{"formula": "GeSiO4", "sg": "P6_3", "xc": "MACE-MPA-0 (machine-learned potential)", "V/N [Å³ per atom]": 17}
{"formula": "CuPt-ordered In2AsSb", "xc": "WC", "V/N [Å³ per atom]": 32}
{"formula": "GaIn3P4", "sg": "P-4m2", "case": "(001)-plane biaxial strain: -0.8%", "xc": "GFN1-xTB (tight binding)", "lowest zone-center optical phonon frequency (negative if imaginary) [cm-1]": 50.81}
{"formula": "Cu4SiCO6", "sg": "C2", "case": "at 2 gigapascals", "xc": "PBE", "computed smallest direct gap [eV]": 1.514}
{"formula": "Fe7NiB4", "sg": "Amm2", "case": "at 5 GPa", "xc": "PBE", "magnetization M [μB per atom]": 1.1}
{"formula": "In3Al2GaO6", "case": "sheet", "xc": "HSE06@PBE", "computed bandgap [eV]": 1.5}
{"formula": "A15 GaV3", "sg": "Pm-3n", "xc": "r2SCAN", "V/N [Å³ per atom]": 13}
{"formula": "InZrBaSi2", "sg": "Cmmm", "xc": "PET-OMat-S (machine-learned potential)", "V/N [Å³ per atom]": 25}
{"formula": "Mo2W2Se7Te", "sg": "Cm", "case": "(100)-plane biaxial strain: +1.5%", "xc": "r2SCAN+rVV10", "computed smallest direct gap [eV]": 1.138}
{"formula": "CdI2", "case": "two-dimensional (2D) nanosheet", "xc": "PBEsol", "mean 2D Young's modulus [N/m]": 24.63}
{"formula": "ilmenite NaSbO3", "case": "(0001)-plane biaxial strain: -0.5%", "xc": "HSE06", "computed bandgap [eV]": 4.6, "observed": "unstrained NaSbO3 (ilmenite, R-3): band gap 3.6 eV"}
{"formula": "FeLi3F6", "sg": "R-3", "xc": "PBE+U", "magnetization M [μB per atom]": 0.5}
{"formula": "GaIn3Te2Se2", "sg": "P3m1", "xc": "HSE06@PBE", "remark": "doubtful: a single step from semilocal orbitals may not be sound here", "computed bandgap [eV]": 0.3}
{"formula": "InScTe3", "sg": "P3m1", "xc": "HSE06", "computed smallest direct gap [eV]": 1.120}
{"formula": "RuSb4", "sg": "P2_1/c", "xc": "PET-MAD-S 1.6 (machine-learned potential)", "formation energy per atom [eV/atom]": -0.1}
{"formula": "AlGaB2N4", "sg": "Pmm2", "xc": "PBE+rVV10L", "electron effective mass [mₑ]": 0.50}
{"formula": "Sb2SeTe2", "sg": "R3m", "case": "(0001)-plane biaxial strain: -0.8%", "xc": "r2SCAN+rVV10", "computed smallest direct gap [eV]": 0.277, "observed": "unstrained Sb2SeTe2 (alloy, R-3m): band gap 0.42 eV (98 K, FTIR)"}
{"formula": "CdBaAs2O7", "sg": "P-1", "xc": "HSE06@PBE", "computed bandgap [eV]": 4.4}
{"formula": "NiMnP", "sg": "P-62m", "case": "(0001)-plane biaxial strain: +0.8%", "xc": "PBE+rVV10L", "near-Fermi-level density of states (DOS, window half-width ≈ 0.2 eV) [states/eV per atom]": 0.680, "spin polarization near the Fermi level [%]": -57.01, "largest atomic spin magnetic moment [Bohr magnetons]": 2.436}
{"formula": "MoV5N6", "sg": "P-6m2", "xc": "PET-OMat-S (machine-learned potential)", "V/N [Å³ per atom]": 9}
{"formula": "Zn3MgO4", "sg": "Cc", "case": "(001)-plane biaxial strain: -3%", "xc": "r2SCAN", "length of lattice vector a [Å]": 10.07, "lattice constant b [Å]": 6.295, "lattice parameter c [Å]": 5.822, "mass density [g/cc]": 5.121, "mean NN distance [Å]": 1.954, "shortest O–X distance (X in the first shell) [Å]": 1.945}
{"formula": "Mo5W3", "sg": "C2/m", "case": "shear strain of +2.25% between the [001] and [010] directions", "xc": "PBEsol", "near-Fermi-level density of states (DOS, window half-width ≈ 0.2 eV) [states/eV per atom]": 0.527, "E(ε) − E(0) [meV atom⁻¹]": 3.659, "τ_shear [GPa]": 3.454}
{"formula": "ZrTi2Ni9", "sg": "R-3m", "xc": "PBE", "length of lattice vector a [Å]": 5.162, "lattice parameter c [Å]": 18.95}
{"formula": "SnSi2O6", "sg": "C222", "case": "at 2 gigapascals", "xc": "LDA", "computed bandgap [eV]": 3.2}